DFT results

According to HSE06, a P-for-O substitution in ilmenite-type LiNbO₃ (space group R3̄) (1 in 24) (remark: doubtful) has a theoretical maximum gap around the Fermi energy of 1.947 eV. Experiment gives undoped LiNbO3 (R3c) a band gap of 4.0 eV (approximate value). At the PBEsol level, MgZn₂WN₄ (space group I4̄2m) shows a mean atomic volume of 12.3 Å3/atom. At the r2SCAN+D3(BJ) level, an I-for-Te substitution (site 4 of 5) in HfSeTe (space group Cm) (1 in 10) shows a substitutional energy of -0.30 eV. According to WC, Cd₃STe₂(112̄0) (space group P3m1) (8.9 Å film) (remark: doubtful: it includes the strain energy of another functional's geometry) has a surface energy σ of 0.28 J/m². According to HSE06, LiCrSe₂(112̄0) (space group R3̄m) (11.0 Å film) has an E_vac − E_CBM of 4.69 eV. At the rMS-RPBEl level, Ge₂Sb₂SeTe₄ (space group Cm) shows a theoretical energy gap of 0.00 eV. In experiments on Ge2Sb2SeTe4 (alloy, R-3m), the band gap is 0.59 eV (film, FTIR reflectance and ellipsometry). At the optB88-vdW level, a neutral Rh vacancy in MgRh₃Zn₂O₈ (space group R3̄m) (28-atom cell) shows a density of states within about 0.4 eV of the Fermi energy of 0.572 states/eV per atom. At the sX-LDA level, Al₂WO₆ (space group P3̄1m) shows a theoretical energy gap of 3.51 eV. According to PBEsol, YRh₂Zn₂ (space group P4/mbm) has an elastic tensor component C33 of 235.1 GPa, an elastic tensor component C44 of 59.14 GPa, a Poisson's ratio (Voigt–Reuss–Hill average) of 0.322, a longitudinal wave speed cL in a polycrystal of 4.993 km/s, a speed of sound (shear waves, polycrystal) of 2.559 km/s and a θD^el of 341.1 K. According to r2SCAN+D3(BJ), an isolated sheet of VSnS₂Se₂ (space group Pm) (2 layers) has a net spin moment of 0.18 μ_B/atom. At the AM05 level, ScNbGe(0 0 1) (space group P4/nmm) (22.1 Å film) shows a theoretical energy gap of 0.00 eV. According to r²SCAN, FeCu₃PtPd₄ (space group Fmm2) has a net spin moment of 0.49 μ_B/atom. According to PBEsol, Ta3Pd (space group Cmmm) has a lowest zone-center optical phonon frequency (negative if imaginary) of 62.06 cm-1. According to r²SCAN, a Sb-for-Se substitution in chalcopyrite CuInSe₂ (1 in 16) has a lattice parameter along the a axis of 5.809 angstrom, a lattice constant c of 11.79 angstrom, a mean dopant–neighbour distance over the 4 closest atoms of 2.633 angstrom and a change in cell volume per atom of 1.222 %. According to r²SCAN, FeIr6Pt (space group P4/mmm) has a lattice parameter along the a axis of 3.846 angstrom and a lattice constant c of 7.644 angstrom. At the r²SCAN level, neutral antisite Ti on the Mg sublattice in MgTiCu₄ (space group P4/mmm) (24-atom cell) shows a density of states within about 0.4 eV of the Fermi energy of 0.480 states/eV per atom, a spin polarization around the Fermi energy of 11.81 % and a maximum spin magnetic moment on a single atom of 0.471 μB.